First-principles data

HSE06+D3 gives V(OH)2 (P-3m1, no. 164) a largest atomic moment of 2.24 μB, a magnetisation of 0.00 T and a lead of parallel spins over the best other order of -69 meV per magnetic atom.
r2SCAN meta-GGA predicts that BaCu2O2F2 (I41) has a largest atomic moment of 0.54 μB, a magnetisation of 0.00 T and a lead of parallel spins over the best other order of -77 meV per magnetic atom.
r2SCAN meta-GGA predicts that LaMn4Sn2 (P4_2/mnm, no. 136) has a largest atomic moment of 4.02 μB, a magnetisation of 0.00 T, a size of the spin polarisation at Fermi level of 0.0 % and a lead of parallel spins over the best other order of -121 meV per magnetic atom.
DFT (PBE) gives Ni2Mn5O12 (P-1, no. 2) a largest atomic moment of 2.35 μB, a magnetisation of 0.00 T and a lead of parallel spins over the best other order of -101 meV per magnetic atom.
In the lab, YMnO3 (Pnma) shows an ordered moment of 3.1 μB (orthorhombic, for Mn, helical magnetic structure, neutron diffraction). In the lab, YMnO3 (hexagonal, P63cm) shows a saturation moment per atom of 0.04 μB (in a saturating field, average per Mn over oxygen-deficient strained film on Al2O3 with coexisting ferromagnetic and antiferromagnetic regions, SQUID magnetometry). r²SCAN+U+rVV10 gives orthorhombic YMO (Pnma, no. 62) a largest atomic moment of 3.34 μB, a magnetisation of 0.83 T and a lead of parallel spins over the best other order of 2 meV per magnetic atom.
When MnO (Fm-3m) is measured, the ordered moment is 4.58 μB (for Mn). r2SCAN meta-GGA gives manganese monoxide (P4_2/mnm, no. 136) a largest atomic moment of 3.87 μB, a magnetisation of 0.00 T and a lead of parallel spins over the best other order of -199 meV per magnetic atom.
r2SCAN meta-GGA gives GdNb2B6 (P6/mmm, no. 191) a largest atomic moment of 6.98 μB, a magnetisation of 0.00 T, a size of the spin polarisation at Fermi level of 0.0 % and a lead of parallel spins over the best other order of -2 meV per magnetic atom.
r2SCAN meta-GGA predicts that Na2RuF6 (P-31m, no. 162) has a largest atomic moment of 1.19 μB, a magnetisation of 0.00 T and a lead of parallel spins over the best other order of -1 meV per magnetic atom.
r²SCAN+U gives Ca2FeTaO6 (R3, no. 146) a largest atomic moment of 3.99 μB, a magnetisation of 0.00 T and a lead of parallel spins over the best other order of -16.5 meV per magnetic atom.
r2SCAN meta-GGA gives Cu3Co2V2O10 (P-3m1, no. 164) a largest atomic moment of 2.44 μB and a magnetisation of 0.00 T.
r2SCAN meta-GGA predicts that TiFeCoSn (P4/nmm, no. 129) has a largest atomic moment of 1.95 μB, a magnetisation of 0.03 T, a size of the spin polarisation at Fermi level of 23 % and a lead of parallel spins over the best other order of -63 meV per magnetic atom.
r2SCAN meta-GGA predicts that La8Bi3I8 (P-3m1, no. 164) has a largest atomic moment of 0.34 μB, a magnetisation of 0.03 T, a size of the spin polarisation at Fermi level of 12 % and a lead of parallel spins over the best other order of 0.0 meV per magnetic atom.
r2SCAN meta-GGA predicts that Ta4VAs4P (P6_3/mmc, no. 194) has a largest atomic moment of 1.59 μB, a magnetisation of 0.00 T, a size of the spin polarisation at Fermi level of 0.0 % and a lead of parallel spins over the best other order of -157 meV per magnetic atom.
r2SCAN meta-GGA predicts that Li3ScIrO6 (C2) has a largest atomic moment of 1.08 μB, a magnetisation of 0.00 T and a lead of parallel spins over the best other order of -69 meV per magnetic atom.
r2SCAN meta-GGA predicts that CaCr2S4 (Fd-3m) has a largest atomic moment of 2.86 μB, a magnetisation of 0.48 T and a lead of parallel spins over the best other order of 25 meV per magnetic atom.
DFT (PBE) gives Ni2MnF6 (Cmmm, no. 65) a largest atomic moment of 4.07 μB, a magnetisation of 0.32 T and a lead of parallel spins over the best other order of -91 meV per magnetic atom.
r2SCAN meta-GGA predicts that CaFeSi (P4/nmm) has a largest atomic moment of 2.55 μB, a magnetisation of 0.00 T and a size of the spin polarisation at Fermi level of 0.0 %.
r²SCAN+U gives K2CrCl6 (Fm-3m) (remark: the magnetic order is undecided) a largest atomic moment of 2.06 μB, a magnetisation of 0.10 T and a lead of parallel spins over the best other order of 2 meV per magnetic atom.
r²SCAN+U predicts that K2LiFeF6 (P4/mmm, no. 123) has a largest atomic moment of 4.03 μB, a magnetisation of 0.00 T and a lead of parallel spins over the best other order of -49 meV per magnetic atom.
Experiment gives SrFe2OSe2 (Pmmn) an ordered moment of 3.5 μB (for Fe, 10 K, neutron powder diffraction). r2SCAN meta-GGA gives SrFe2OSe2 (Pmmn, no. 59) a largest atomic moment of 2.97 μB, a magnetisation of 0.00 T and a lead of parallel spins over the best other order of -78 meV per magnetic atom.
r2SCAN meta-GGA predicts that Ca2CrO3 (Immm, no. 71) has a largest atomic moment of 2.59 μB, a magnetisation of 0.00 T and a lead of parallel spins over the best other order of -354 meV per magnetic atom.
r2SCAN meta-GGA gives Mn3CoGe4 (R3) a largest atomic moment of 2.88 μB, a magnetisation of 0.90 T, a size of the spin polarisation at Fermi level of 8 % and a lead of parallel spins over the best other order of 18 meV per magnetic atom.
DFT (PBE) predicts that K2CoPdF6 (P21/m) has a largest atomic moment of 2.36 μB, a magnetisation of 0.00 T and a lead of parallel spins over the best other order of -67 meV per magnetic atom.
r2SCAN meta-GGA predicts that Ca2CuOsO6 (P2_1/c, no. 14) has a largest atomic moment of 0.83 μB, a magnetisation of 0.10 T and a size of the spin polarisation at Fermi level of 100 %.